C10H16N2O3S4 (C2/c): theory against experiment

Volume. Calculations give 10.21 Å³/atom with r2SCAN+D3(BJ), 9.904 Å³/atom with SCAN+rVV10, 10.23 Å³/atom with rVV10, 10.1 Å³/atom with r2SCAN+rVV10 and 10.39 Å³/atom with HSE06+D3(BJ). Measurements give 11.05 Å³/atom (300 K, diffraction).